First-principles data

When NaLaZr2O6 in No. 123 is calculated with MACE-MPA-0 (machine-learned potential), the elastic stiffness constant C44 is 46.95 GPa, the Poisson's ratio (Hill) is 0.317, the longitudinal sound velocity vl (polycrystalline) is 7.130 km/s, the speed of sound (shear waves, polycrystal) is 3.690 km/s and the Debye temperature from elastic wave velocities is 505.8 K. We ran HSE06 on HfCoGa2 in No. 63 and found that its electronic DOS in a window of about ±0.2 eV centered on the Fermi energy is 0.325 states/eV per atom. When Kr in No. 194 (P = 2 GPa) is calculated with LDA, the calculated Eg^dir is 7.041 eV. In experiments on Kr (Fm-3m) at ambient pressure, the band gap is 11.59 eV. When Ti7Ru in No. 139 is calculated with HISS, the V/N is 16.3 Å³ per atom. We ran r2SCAN on Fe2CoPd in No. 65 (biaxially strained by +1.5% in the (001) plane) and found that its electronic DOS in a window of about ±0.2 eV centered on the Fermi energy is 0.530 states/eV per atom, its spin polarisation near the Fermi level is -51.58 % and its highest spin magnetic moment among all atomic sites is 3.071 μB. We ran PBEsol on Ge3Pb5 in Fmm2 and found that its V/N is 33.8 Å³ per atom. We ran r2SCAN on LaMnGe in No. 129 (+2% axial strain in the [001] direction) (remark: doubtful: it relaxed to a cell whose proportions differ from the given one's by over 8%) and found that its electronic DOS in a window of about ±0.2 eV centered on the Fermi energy is 0.510 states/eV per atom, its spin polarisation near the Fermi level is -62.23 %, its highest spin magnetic moment among all atomic sites is 4.078 μB, its orbital moment of the most magnetic element is 0.006 μB, its elastic strain energy is 1.407 meV atom⁻¹ and its uniaxial stress (tension positive) is 0.895 GPa. In the lab, unstrained LaMnGe (P4/nmm) shows an ordered moment of 3.58 μB (for Mn, 2 K, neutron powder diffraction). When CsAuHgS2 in No. 67 is calculated with PBEsol (remark: doubtful), the directionally averaged hole effective mass (harmonic mean) is 0.643 m_0.